Mg2PN3 (Cmc21): theory against experiment

Band gap
- expt.: 5.3 eV (powder, N K-edge X-ray emission and absorption spectroscopy)
- expt.: 5.0 eV (powder, diffuse reflectance)
- calculated, mBJ: 5.27 eV
- calculated, SCAN: 4.31 eV
- calculated, DFT-r2SCAN: 4.30 eV
- calculated, DFT-PBE: 3.54 eV
- calculated, r²SCAN+rVV10: 4.28 eV
- calculated, SOGGA11-X: 7.23 eV
- calculated, RS-DDH: 5.75 eV
- calculated, sX-LDA: 4.56 eV
- calculated, DFT-PBEsol: 3.62 eV
- calculated, WC: 3.69 eV
- calculated, DFT (LDA): 3.70 eV
- calculated, evGW0: 6.03 eV
- calculated, MS-B86bl: 3.95 eV
- calculated, rMGGAC: 4.67 eV

Volume
- expt.: 10.87 Å³/atom (diffraction)
- calculated, DFT (LDA): 10.57 Å³/atom
- calculated, PBEsol+D3(BJ): 10.78 Å³/atom
- calculated, PET-MAD-S 1.6+D3(BJ) (machine-learned potential): 10.64 Å³/atom
- calculated, DFT-r2SCAN: 10.78 Å³/atom
- calculated, PET-OMat-S+D3(BJ) (machine-learned potential): 10.72 Å³/atom
- calculated, MACE-MPA-0 (machine-learned potential): 11.05 Å³/atom
- calculated, DFT-PBEsol: 10.81 Å³/atom
- calculated, r²SCAN+D3(BJ): 10.64 Å³/atom
- calculated, vdW-DF3-opt1: 10.87 Å³/atom
- calculated, DFT-HSE06: 10.7 Å³/atom
- calculated, DFT-PBE: 11.07 Å³/atom
- calculated, rev-vdW-DF2: 10.89 Å³/atom
- calculated, PBE0: 10.7 Å³/atom
- calculated, PET-OMat-S (machine-learned potential): 11.05 Å³/atom